DFT results

Lu₇CsS₁₁ [No. 64] was studied in r²SCANh, where its theoretical band gap equals 2.90 eV.
CuSe₃Br [No. 53] was studied in r²SCANh, where its theoretical band gap equals 1.90 eV. As measured, CuSe3Br (phase not stated) has an optical gap of 2.0 eV (single crystal, 298 K, approximate value, spectral reflectance).
CdCl2-type CoCl₂ [No. 166] was studied in revPBE+D3 (remark: D3 may have made this false), where its theoretical band gap equals 0.44 eV. In the lab, it shows an optical gap of 3.35 eV (single crystal, charge-transfer absorption edge).
Within HSE06 with spin-orbit coupling, CaAlSiN3 [Cc] (on the r2SCAN structure) is found to have a theoretical band gap of 4.73 eV. As measured, CaAlSiN3 (Cmc21) has an optical gap of 5.3 eV (powder, absorption edge, approximate, diffuse reflection).